First-principles data

Sc₃InN₄ [I4/mmm] (at a pressure of 4.5 GPa) was studied in PBEsol, where its atomic volume equals 11.3 Å^3/atom.
SnPtS₃Te [P3m1] was studied in HSE06+D3(BJ), where its atomic volume equals 21.2 Å^3/atom.
As measured, Ti3Sb (Pm-3n) has a volume of 17.76 Å³/atom (diffraction). Ti₃Sb [Pm3̄m] was studied in PET-OMat-S (machine-learned potential), where its atomic volume equals 17.8 Å^3/atom.
Within LAK, Cd2STe [I41/amd] is found to have an atomic volume of 25.8 Å^3/atom.
Within PET-MAD-S 1.6 (machine-learned potential), Ca₂YZn₃ [P4/mmm] is found to have an atomic volume of 23.8 Å^3/atom.
Within r²SCAN, Cu₂Co₂PtNi [P4/mmm] is found to have an atomic volume of 11.9 Å^3/atom.
Experiment gives unstrained VPd3 (I4/mmm) a volume of 14.34 Å³/atom (diffraction). L12 VPd₃ (+2.4% (111) biaxial strain) was studied in SCAN+rVV10 (remark: not the ground state), where its atomic volume equals 14.7 Å^3/atom.
Mo4B2SnGe [P-6m2] was studied in PET-MAD-S 1.6 (machine-learned potential), where its atomic volume equals 14.3 Å^3/atom.